Compound & Space group & Case & Method & Remark & net magnetization [μB per atom] & experiment \\
\hline
Fe$_{2}$Co$_{2}$Pt$_{3}$ & I4mm & - & LDA & - & 1.44 & - \\
Heusler MoCo$_{2}$Si & - & - & vdW-DF-cx & - & 0.36 & - \\
L10 PtCo & P4/mmm & - & WC & not the ground state & 0.00 & net moment = 1.2 μB/atom \\
rhodochrosite (manganous carbonate) & - & FM ordering & PBE+U & - & 1.00 & - \\
InFeO$_{3}$ & R$\bar{3}$c & at the lattice parameters of InAlO$_{3}$ & r²SCAN & - & 0.88 & - \\
VSnS$_{4}$ & - & two-dimensional (2D) nanosheet & HSE03 & doubtful: the run may have ended in a false, metastable or unconverged electronic or spin state & 0.16 & - \\
Ca2Co12As7 & P-3 & - & GGA-PBE & - & 0.14 & - \\
ZnV$_{2}$O$_{4}$ & I4$_{1}$/a & - & r²SCAN & - & 0.57 & - \\